Simulation summary

tin germanide (SnGe) (space group #53) by DFT-LDA => electronic DOS in a window of about ±0.4 eV centered on the Fermi energy 0.097 states/eV per atom
TaNO (space group I41md), -3% biaxial strain in the (001) plane by hybrid DFT (HSE06) => calculated Eg 2.97 eV; vs lab value: unstrained TaNO (P21/c): band gap 2.25 eV (powder, optical)
CaMg2N2 (space group P-3m1), -2.25% uniaxial strain along [0001] by PBEsol on HSE06 bands + SOC => isotropically averaged electron mobility μe at 300 K 384.4 cm²/Vs, electron mobility parallel to the applied stress at 300 K 442.0 cm²/Vs, mean electron mobility transverse to the applied stress at 300 K 355.5 cm²/Vs, μp at 300 K (isotropic average) 47.65 cm²/Vs, hole mobility along the stress direction at 300 K 99.80 cm²/Vs, average μh normal to the stress axis at 300 K 21.58 cm²/Vs
intermetallic AgInSn2 (space group #123), [100]–[001] shear strain: +6.75% by hybrid DFT (HSE06) => lowest ω_opt(Γ) (< 0 if imaginary) 24.55 cm-1
cobalt nitride (Co2N) (space group #58) by PET-OMat-S (machine-learned potential) => lowest ω_opt(Γ) (< 0 if imaginary) 114.5 cm-1
Rb2PdF3Cl (space group Amm2) by DFT (r2SCAN) => εs 4.9
intermetallic Ni3InSn2 (space group #191), -1.5% isotropic strain within the (0001) plane by hybrid DFT (HSE06) => electronic DOS in a window of about ±0.2 eV centered on the Fermi energy 0.218 states/eV per atom, total energy per atom referenced to zero strain 6.131 meV per atom, average in-plane stress (σxx + σyy)/2 (tensile > 0) -3.806 GPa
Ta4GaZnC2 (space group P-6m2) by SOGGA => formation energy -0.51 eV per atom
CaMgSi2Al (space group I-4m2) by DFT (PBEsol) => elastic modulus C33 105.6 GPa, elastic modulus C44 14.77 GPa, isotropically averaged Drude plasma energy 5.103 eV, ab-plane unscreened plasma frequency 4.072 eV, bare c-axis plasma frequency ωp,c 6.706 eV, mean ρ0 × λ over crystal directions 14.22 10⁻¹⁶ Ω m²
lithium cobalt gallium sulfide (LiCo2GaS4) (space group #121) by PBEsol+U (remark: doubtful) => directionally averaged hole effective mass (harmonic mean) 1.932 m_0
Cd3Hg3Se2Te2S2 (space group Cm) by DFT (PBEsol) => formation energy -0.34 eV per atom
MgZn4S3Te2 (space group I-4m2) by DFT (r2SCAN) => formation energy -0.85 eV per atom